cubic Eu<sub>2</sub>FeH<sub>6</sub> in Fm-3m, no. 225, +1% biaxial strain in the (001) plane / r2SCAN / atomic volume: 10.8 Å3/atom
SiSn in Pmna / r2SCAN+rVV10 / atomic volume: 26.3 Å3/atom
tetragonal MgLi<sub>2</sub>SnSe<sub>4</sub> in I-4, no. 82 / PBEsol / mean clamped-ion dielectric constant: 5.541 / long-wavelength index of refraction (isotropic average): 2.354
rhombohedral TeO<sub>3</sub> in R-3c, no. 167 / SOGGA11-X / atomic volume: 11.4 Å3/atom [experiment: volume = 11.35 Å³/atom (diffraction)]
NaSc2BiO6 in R3 / r2SCAN / calculated lowest direct band-gap energy E<sub>dir</sub>: 2.340 eV
monoclinic Mg<sub>3</sub>Hg<sub>2</sub>Se<sub>3</sub>Te<sub>2</sub> in Cm, no. 8 / HSE06 / electron band mass: 0.14 m₀
orthorhombic TiNbAl<sub>2</sub> in Pmn2<sub>1</sub>, no. 31 / HSE06 / calculated band gap E<sub>g</sub>: 0.00 eV
PdNiSn in P4/nmm / HISS / DOS near E<sub>F</sub> (about ±0.2 eV): 0.153 states/eV per atom
tetragonal CsCaP in P4/nmm, no. 129 / PBEsol (remark: without LO-TO splitting) / top zone-centre optical mode: 244 cm⁻¹
orthorhombic AlSc<sub>2</sub>In in Pmmm, no. 47 / WC / atomic volume: 20.2 Å3/atom
orthorhombic Sr<sub>3</sub>SiO in Imma, no. 74 / r2SCAN / heat of formation: -1.50 eV atom⁻¹
Nb2AsP in Cm / r2SCAN / average distance d<sub>avg</sub> from Nb to the 6 nearest atoms: 2.587 Å
tetragonal LaSi<sub>2</sub>NbO<sub>8</sub> in I-4m2, no. 119 / TM / heat of formation: -2.89 eV atom⁻¹
Co2GaGe2 in P-3m1 / vdW-DF-cx / heat of formation: -0.27 eV atom⁻¹
AgTaO3 in C2/m, -0.8% biaxial strain in the (010) plane / PBEsol (remark: without LO-TO splitting) / top zone-centre optical mode: 918 cm⁻¹
LaRu2Ga3 in P6/mmm / r2SCAN / direction-averaged Drude plasma frequency: 3.799 eV / in-plane Drude plasma frequency: 2.975 eV / free-carrier plasma energy in the c direction: 5.058 eV / product of resistivity and electron mean free path, averaged over directions: 13.99 10⁻¹⁶ Ω m² / ρλ perpendicular to the c-axis: 20.35 10⁻¹⁶ Ω m² / c-axis resistivity scaling figure of merit (ρ<sub>0λ</sub>): 8.611 10⁻¹⁶ Ω m²